Formula, Space group, System, experimental value, Theory, Calculated band gap [eV]
lead metastannate (PbSnO3), #227, external pressure of 4 GPa, "PbSnO3 (Fd-3m) at ambient pressure: band gap = 2.8 eV (powder, UV-vis diffuse reflectance)", HSE, 0.0
Na4K2I5Cl, #12, at the lattice parameters of Na4Ag2I5Cl, -, GGA-PBEsol, 3.6
Fr3CuAg2Bi2, #12, C2/m atomic arrangement with 33% mixed pairs, -, HSE12, 1.6
CsNaMgPb, #40, -, -, HSE, 0.0
CsNa2PO4, #121, at the lattice parameters of CsNa2VO4, -, optB88-vdW, 3.7
ScCr5, #12, -, -, HISS, 0.0
W4IrPtNi2Al8, #42, -, -, DFT-LDA, 0.0
Nb2Ni7, C2/m, -, -, r²SCAN, 0.0